Calculated properties

Formula  Symmetry  Method  Cell volume per atom [Å3/atom]  lab value
monoclinic Hf2MoWO10  #8  PET-MAD-S 1.6 (machine-learned potential)  13.5  -
Ba2LaNbO6  C2/m  PET-MAD-S 1.6+D3(BJ) (machine-learned potential)  16.0  volume 15.61 Å³/atom (300 K, diffraction)
trigonal InAlPAs  #156  GGA-PBE  24.9  -
orthorhombic gallium(III) arsenide  #36  MACE-MPA-0 (machine-learned potential)  23.7  GaAs (F-43m): volume 22.59 Å³/atom (diffraction)
cubic Al4As3P  #215  RPBE  23.3  -
cubic ScAl3N4  #221  GGA-PBE  9.4  -
rhombohedral ScAlN2  #166  GGA-PBE  10.0  -
orthorhombic Mo2ZrTiO8  #21  GGA-PBEsol  12.7  -